crystal  symmetry  case  method  remark  result  experimental value
Al7N2P5  R3m  -  LDA  doubtful: it includes the strain energy of another functional's geometry  enthalpy of formation -0.69 eV per atom  -
ZrIrAuIn  F-43m  -  MACE-MPA-0 (machine-learned potential)  without LO-TO splitting  maximum zone-center phonon frequency (no LO-TO splitting) 144 cm-1  -
YScAuAg  P4mm  -  r2SCAN  -  bulk resistivity at room temperature 29.3 μΩ-cm  -
CsRbMg2As2  P4mm  in the CsRbMg2P2 lattice  LDA (VWN)  -  calculated bandgap energy 1.08 eV  -
Rh2In2Sn  P-3m1  (0001)-plane biaxial strain: +3%, cell clamped out of plane  BLYP  -  calculated bandgap energy 0.00 eV  -
wurtzite AlP  P63mc  -  HSE06  -  calculated bandgap energy 2.67 eV  AlP (phase not stated): band gap 2.5 eV (at 0 or 4 K)
SiI4  I-42m  -  PET-MAD-S 1.6+D3(BJ) (machine-learned potential)  -  V/N 42.1 Å3/atom  SiI4 (Pa-3): volume 42.98 Å³/atom (diffraction)
Li2PdSb  F-43m  -  r2SCAN  -  V/N 16.0 Å3/atom  -